Simulation summary

When trigonal ordered In0.5Ga0.5As (space group P3m1, no. 156) (-1.6% biaxial strain parallel to (0001)) is calculated with MACE-MPA-0 (machine-learned potential) (remark: without LO-TO splitting), the highest zone-center phonon is 243 cm-1.
We ran PBE on orthorhombic In2O3 (space group Pnma, no. 62) and found that its formation energy is -1.3 eV/atom. As measured, In2O3 (Ia-3) has a formation enthalpy of -925.8 kJ/mol, or -1.919 eV/atom (298 K, Kubaschewski thermochemical tables).
We ran GFN1-xTB (tight binding) on monoclinic Ga2Al2As3Bi (space group Pm, no. 6) (-1.5% biaxial strain parallel to (001)) and found that its energy relative to the unstrained cell is 3.436 meV/atom and its mean in-plane stress, positive in tension is -1.406 GPa.
When CoAgAl (space group P3m1) is calculated with PET-OMat-S (machine-learned potential), the shear modulus (Hill average) is 40.33 GPa, the Young's modulus (Hill average) is 107.9 GPa, the elastic constant C11 is 175.7 GPa, the elastic constant C12 is 90.29 GPa, the elastic constant C13 is 65.97 GPa and the elastic constant C33 is 198.0 GPa.
We ran r2SCAN on tetragonal PtFeF4 (space group I4/mcm, no. 140) and found that its largest spin moment on one atom is 3.730 μB.
We ran LDA on hexagonal NiS (+0.75% [1-100] uniaxial strain) and found that its volume is 13 Å³/atom. Measurements on unstrained NiS (P63/mmc) find a volume of 13.71 Å³/atom (300 K, diffraction).
When monoclinic V2TaTiC4 (space group P2/c, no. 13) (-0.75% biaxial strain parallel to (100)) is calculated with PET-OMAD-S (machine-learned potential), the energy relative to the unstrained cell is 1.829 meV/atom and the mean in-plane stress, positive in tension is -3.992 GPa.
When tetragonal CsGaF4 (space group I-4m2, no. 119) is calculated with LDA (remark: without LO-TO splitting), the highest zone-center phonon is 618 cm-1.
When orthorhombic Mg2HgSe2S (space group Cmc2_1, no. 36) is calculated with optB88-vdW, the electron effective mass is 0.18 m_e.
When tetragonal LiH2N (space group I-4, no. 82) (under an applied pressure of 2 GPa) is calculated with r2SCAN, the volume is 7 Å³/atom. Measurements on LiH2N (I-4) at ambient pressure find a volume of 8.13 Å³/atom (diffraction).
We ran EAM (force field) on rhombohedral Fe2CoNi (space group R3m, no. 160) and found that its lowest optical phonon at the zone centre (negative if imaginary) is 78.43 cm⁻¹.
When tetragonal Cu3Ni (space group I4/mmm, no. 139) (+1% [100] uniaxial strain) is calculated with r2SCAN (remark: doubtful: the average over energy may be far from the value at the Fermi level itself, and can even change the other way), the density of states within about 0.2 eV of the Fermi level is 0.427 states/eV per atom.
We ran PBE on monoclinic Cd3SeTe2 (space group Cm, no. 8) (ε = +1% along [001], all other strain components zero) and found that its hole mass (harmonic mean over directions) is 0.145 m_e.
We ran PBEsol on cubic Ta3VC4 (space group Pm-3m, no. 221) (in the unit cell of Hf3VC4) and found that its transverse speed of sound in a polycrystal is 4.009 km/s and its elastic Debye temperature is 581.7 K.
When orthorhombic TiMo (space group Cmmm, no. 65) is calculated with PBEsol+SOC, the density of states within about 0.2 eV of the Fermi level is 1.208 states/eV per atom and the mean Fermi velocity is 4.382 10⁵ m/s.
We ran PBE on orthorhombic YAlO3 (space group Imma, no. 74) and found that its hole mass (harmonic mean over directions) is 1.010 m_e, its shear modulus (Hill average) is 98.17 GPa, its Young's modulus (Hill average) is 250.3 GPa, its energy relative to the Pm-3m structure is -106.7 meV/atom and its Poisson's ratio (Hill average) is 0.275.